First-principles data

At the revTPSS level, rhombohedral Si₇C₃ (R3m) (under biaxial strain of +1.5% in the (0001) plane) shows a density of states within about 0.2 eV of the Fermi level of 0.190 states/eV per atom.

At the PBEsol level, NbO2 (I41/amd) (on the lattice of TiO2) shows a density of states within about 0.2 eV of the Fermi level of 0.248 states/eV per atom.

According to PBE, trigonal ordered CoNiSn₀.₅Ge₀.₅ (P3m1) (external pressure of 5 GPa) has a density of states within about 0.2 eV of the Fermi level of 0.881 states/eV per atom.

At the PBE level, PtNiAl3 (P3m1) (+0.8% uniaxial strain along [1-100]) shows a density of states within about 0.2 eV of the Fermi level of 0.218 states/eV per atom, an energy relative to the unstrained cell of 0.522 meV/atom and a uniaxial stress, positive in tension of 1.394 GPa.

At the rSCAN level, hexagonal TaP (P6̄m2) shows a density of states within about 0.2 eV of the Fermi level of 0.141 states/eV per atom.

At the PBEsol level, HfCoGa (P-62m) (-4.5% biaxial strain in the (10-10) plane) shows a density of states within about 0.2 eV of the Fermi level of 0.689 states/eV per atom, an energy relative to the unstrained cell of 59.28 meV/atom and a mean in-plane stress, positive in tension of -15.32 GPa.

At the PBEsol level, rhombohedral TaTiSi₂ (R3̄m) (under biaxial strain of -1% in the (0001) plane) shows a density of states within about 0.2 eV of the Fermi level of 0.587 states/eV per atom, a mean Fermi velocity of 4.096 10⁵ m/s, an energy relative to the unstrained cell of 0.825 meV/atom and a mean in-plane stress, positive in tension of -0.855 GPa.

According to PBE, L10 PdPt (P4/mmm) has a density of states within about 0.2 eV of the Fermi level of 1.895 states/eV per atom and a mean Fermi velocity of 3.231 10⁵ m/s.

According to PBEsol, hexagonal NiIn₂SnO₆ (P6̄m2) has a density of states within about 0.2 eV of the Fermi level of 0.133 states/eV per atom.

According to PBE+D3(BJ), monoclinic Hf₂VS₆ (C2/m) has a density of states within about 0.2 eV of the Fermi level of 0.466 states/eV per atom, a spin polarisation near the Fermi level of 93.96 % and a largest spin moment on one atom of 0.995 μB.

According to r²SCAN, monoclinic Nb₃WC₂ (Cm) (-1% axial strain in the [001] direction) has a density of states within about 0.2 eV of the Fermi level of 0.401 states/eV per atom, an energy relative to the unstrained cell of 1.680 meV/atom and a uniaxial stress, positive in tension of -3.882 GPa.

According to r²SCAN, tetragonal Ba₂CoNiTe₄ (P4mm) has a density of states within about 0.2 eV of the Fermi level of 0.502 states/eV per atom, a spin polarisation near the Fermi level of -14.21 % and a largest spin moment on one atom of 1.625 μB.

At the LDA level, hexagonal Ni₂Si shows a density of states within about 0.2 eV of the Fermi level of 0.540 states/eV per atom.

At the PBE level, a two-dimensional structure of SnWS₄ shows a density of states within about 0.2 eV of the Fermi level of 0.325 states/eV per atom.

At the PBEsol level, cubic double perovskite CoPb₂TeO₆ (under biaxial strain of +3% in the (001) plane) (remark: not the ground state) shows a density of states within about 0.2 eV of the Fermi level of 0.610 states/eV per atom, a spin polarisation near the Fermi level of -97.71 % and a largest spin moment on one atom of 2.510 μB. In experiments on CoPb2TeO6 (P21/c), the ordered moment is 2.43 μB (for Co, at 5 K, by neutron diffraction, on a powder).

According to SCAN, IrRh2Al (P4/mmm) (remark: doubtful) has a density of states within about 0.2 eV of the Fermi level of 0.712 states/eV per atom.

According to PBEsol, CoNi3GeSi3 (Pm) (at 6 GPa) has a density of states within about 0.2 eV of the Fermi level of 0.264 states/eV per atom.

At the LDA level, orthorhombic Fe₂PtNi (Cmmm) (ε = -3% along [001], all other strain components zero) shows a density of states within about 0.2 eV of the Fermi level of 0.711 states/eV per atom, a mean Fermi velocity of 3.819 10⁵ m/s, a spin polarisation near the Fermi level of -30.79 % and a largest spin moment on one atom of 2.607 μB.

At the PBE level, tetragonal Al₃Ge₂ (P4/mbm) (remark: doubtful) shows a density of states within about 0.2 eV of the Fermi level of 0.447 states/eV per atom.

At the PBEsol level, rhombohedral Nb₅Mo₃ (R32) (remark: doubtful) shows a density of states within about 0.2 eV of the Fermi level of 1.134 states/eV per atom.

According to PBEsol, monoclinic TaVS₅ (Pm) (external pressure of 6 GPa) has a density of states within about 0.2 eV of the Fermi level of 0.400 states/eV per atom.

At the r²SCAN level, B2 NiAl (external pressure of 12 GPa) shows a density of states within about 0.2 eV of the Fermi level of 0.374 states/eV per atom, a mean Fermi velocity of 7.876 10⁵ m/s and a melting point of 2573 K. Measurements on NiAl (Pm-3m) at ambient pressure find a melting point of 1911 K.

According to PBE, O3-LiMoO₂ has a density of states within about 0.2 eV of the Fermi level of 0.257 states/eV per atom and a mean Fermi velocity of 6.347 10⁵ m/s.

At the PBEsol level, AuCu2 (I4/mmm) shows a density of states within about 0.2 eV of the Fermi level of 0.301 states/eV per atom and a mean Fermi velocity of 10.30 10⁵ m/s.

At the LDA level, tetragonal PdAgCu₂ (P4/mmm) shows a density of states within about 0.2 eV of the Fermi level of 0.288 states/eV per atom and a mean Fermi velocity of 8.277 10⁵ m/s.

According to PBE+rVV10L, V3Mn (Cmmm) (+2.4% uniaxial strain along [001]) has a density of states within about 0.2 eV of the Fermi level of 1.004 states/eV per atom, an energy relative to the unstrained cell of 4.391 meV/atom and a uniaxial stress, positive in tension of 4.513 GPa.

According to LAK, NiAs-type AuSn (ε = +2% along [112̄0], all other strain components zero) has a density of states within about 0.2 eV of the Fermi level of 0.339 states/eV per atom, a mean Fermi velocity of 11.47 10⁵ m/s, an energy relative to the unstrained cell of 2.142 meV/atom and a uniaxial stress, positive in tension of 1.362 GPa.

At the PBEsol+SOC level, bct Sn (I4/mmm) shows a density of states within about 0.2 eV of the Fermi level of 0.540 states/eV per atom and a mean Fermi velocity of 14.94 10⁵ m/s.

According to LDA, hexagonal ScV₂N₂Br (P6̄m2) has a density of states within about 0.2 eV of the Fermi level of 0.756 states/eV per atom.

At the r²SCAN level, monoclinic InAuSb₂ (C2/m) shows a density of states within about 0.2 eV of the Fermi level of 0.452 states/eV per atom.

At the PBEsol level, Au3PdSb (P2/m) shows a density of states within about 0.2 eV of the Fermi level of 0.434 states/eV per atom.

According to PBEsol, cubic LiCa₂Ga (Fm3̄m) has a density of states within about 0.2 eV of the Fermi level of 0.570 states/eV per atom, a mean Fermi velocity of 3.342 10⁵ m/s, a shear modulus (Hill average) of 22.71 GPa, a Young's modulus (Hill average) of 54.62 GPa, an elastic constant C11 of 50.39 GPa and an elastic constant C12 of 20.73 GPa.